Simulation summary

intermetallic GaZr in P-6m2 was studied in GGA-PBE, where its density equals 6.664 g/cc, its average nearest-neighbor distance equals 2.986 Å, its lattice parameter a equals 3.118 Å, its unit cell dimension c equals 4.764 Å and its average Ga-site bond length (12 nearest neighbors) equals 3.052 Å.

INa3O in Pm-3m was studied in GGA-PBE, where its average electron effective mass equals 0.27 m_e.

FeSeO4 in Cmcm was studied in GGA-PBEsol (remark: not the ground state), where its mean atomic volume equals 10.8 Å³/atom.

SrPSe3 in P21/c (+0.75% biaxial strain in the (001) plane) was studied in HSE06@PBE, where its calculated Eg (direct) equals 3.038 eV.

Within GGA-PBEsol, BaCaIN in Pmm2 (external pressure of 1 GPa) is found to have a longest N bond length in the first coordination shell of 2.516 Å and a volumetric change of -3.053 %.

Cd3PtSe3Te in P4/mmm was studied in PET-MAD-S 1.6 (machine-learned potential), where its modulus of rigidity (Hill average) equals 27.44 GPa, its Young's modulus (Voigt–Reuss–Hill average) equals 73.28 GPa, its stiffness matrix element C11 equals 136.4 GPa, its stiffness matrix element C12 equals 38.88 GPa, its stiffness matrix element C13 equals 41.18 GPa and its stiffness matrix element C33 equals 152.4 GPa.

O2PbSeZr in P4/mmm was studied in SevenNet-l3i5 (machine-learned potential), where its mean atomic volume equals 19.5 Å³/atom.

Within GW (G0W0@PBE), HfGeO4 in P-4m2 is found to have a calculated energy gap of 2.07 eV.

Within GGA-PBE, C2N3Nb5 in Immm is found to have a calculated energy gap of 0.00 eV.

Within HSE06@PBE, SnGeSi2O8 in P1 is found to have a calculated energy gap of 5.04 eV.

Within r2SCAN+rVV10, the platinum palladium nickel silicide PtPd2Ni3Si3 in Pm (biaxially strained by +2% in the (001) plane, cell otherwise fixed) is found to have a near-Fermi-level density of states (DOS, window half-width ≈ 0.2 eV) of 0.242 states/eV per atom.

Within GGA-PBEsol, the hafnium zirconium sulfide HfZrS4 in P-4m2 is found to have a density of 5.552 g/cc, an average nearest-neighbor distance of 2.524 Å, a lattice parameter a of 4.347 Å, a unit cell dimension c of 6.299 Å and an average S-site bond length (2 nearest neighbors) of 2.524 Å.

Within vdW-DF-cx, intermetallic Fe3Ni4Hg in Pmmm is found to have a near-Fermi-level density of states (DOS, window half-width ≈ 0.2 eV) of 0.811 states/eV per atom, a spin polarization P close to the Fermi level of -55.40 % and a maximum local spin moment of 2.830 μ_B.

Within PBE+D3(BJ), BiSbSe2Te in R3m is found to have a bulk modulus B0 of 40 GPa. Measurements on BiSbSe2Te (alloy, R-3m) find a bulk modulus of 46.5 GPa (high-pressure X-ray diffraction).

Ge3N16Si9 in P1 (-1.5% biaxial strain parallel to (100)) was studied in r²SCAN, where its calculated Eg (direct) equals 4.931 eV.

the lutetium indium gallium oxide LuInGa2O6 in P-3m1 (biaxially strained by -3% in the (0001) plane, cell otherwise fixed) was studied in GGA-PBEsol, where its softest optical mode frequency at q = 0 (negative if unstable) equals 78.24 cm⁻¹.

Within PBE0, the yttrium indium gallium oxide YInGa2O6 in P-3m1 (using the ScInGa2O6 cell parameters) is found to have a calculated Eg (direct) of 5.030 eV.

Within HSE06@PBE, MoS2Se2W in Pm (biaxially strained by +3% in the (001) plane, cell otherwise fixed) is found to have a calculated Eg (direct) of 1.745 eV. In the lab, MoS2Se2W (alloy, P63/mmc) shows an optical gap of 1.74 eV (nanostructure, UV-Vis absorbance).

Within PET-OMat-S (machine-learned potential), the calcium manganese selenide CaMn2Se3 in P-3m1 (remark: not the ground state; without LO-TO splitting) is found to have a highest optical phonon frequency at Γ of 238 cm⁻¹.

Within SevenNet-l3i5 (machine-learned potential), AsMnO3 in R3m is found to have a mean atomic volume of 13.5 Å³/atom.

A sheet of Hf3Se5Te (-0.8% uniaxial strain along a shortest lattice vector) was studied in DFT-LDA, where its calculated energy gap equals 0.28 eV.

Within PET-OMat-S (machine-learned potential), intermetallic Nb6TlIn in Pm-3 is found to have a mean atomic volume of 19.2 Å³/atom.

zinc-blende magnesium telluride was studied in r²SCAN, where its modulus of rigidity (Hill average) equals 13.65 GPa, its Young's modulus (Voigt–Reuss–Hill average) equals 36.53 GPa, its stiffness matrix element C11 equals 48.38 GPa, its stiffness matrix element C12 equals 32.02 GPa and its stiffness matrix element C44 equals 19.25 GPa.

the niobium molybdenum nitride NbMo5N6 in P-3m1 was studied in PET-OMat-S (machine-learned potential), where its stiffness matrix element C44 equals 265.9 GPa.